| crystal | space group | case | functional | remark | result | experiment |
|---|---|---|---|---|---|---|
| HfN5V2Zr2 | R-3m | - | PBEsol | - | V/N 10 A^3/atom | - |
| AlAs4Ga6P3 | R3m | uniaxially strained by +1.5% along [11-20] | r²SCAN | - | calculated band gap 1.2 eV | - |
| ceria (CeO2) | Fm-3m | - | PBEsol | without LO-TO splitting | maximum zone-center phonon frequency (no LO-TO splitting) 433 cm⁻¹ | highest zone-centre phonon = 465 cm⁻¹ (fluorite) |
| stishovite (O2Si) | - | - | r²SCAN | doubtful: it includes the strain energy of another functional's geometry | E_form -2.9 eV per atom | formation enthalpy = -874.4 kJ/mol (stishovite, 298 K) |
| TiRu2Al | P4/mmm | +2% uniaxial strain along [001] | PBE | without LO-TO splitting | maximum zone-center phonon frequency (no LO-TO splitting) 334 cm⁻¹ | - |
| rhombohedral BiFeO3 | R3c | +3% uniaxial strain along [0001] | r²SCAN | not the ground state | average transverse strain -0.375 % | - |
| C15 CeMg2 | - | - | r2SCAN+rVV10 | - | DOS within ~0.2 eV of EF 2.179 states/eV per atom; spin polarization ratio near the Fermi energy 71.11 %; maximum site-projected spin moment 1.039 Bohr magnetons | - |
| CuPt-type In0.5Ga0.5P | - | - | PBE | - | length of lattice vector a 4.053 Å; cell length c 19.93 Å; mass density 4.331 g/cc; nearest-neighbor distance averaged over all atoms 2.434 Å; smallest first-neighbour distance of gallium 2.378 Å; maximum first-shell Ga–neighbour separation r_max 2.454 Å | - |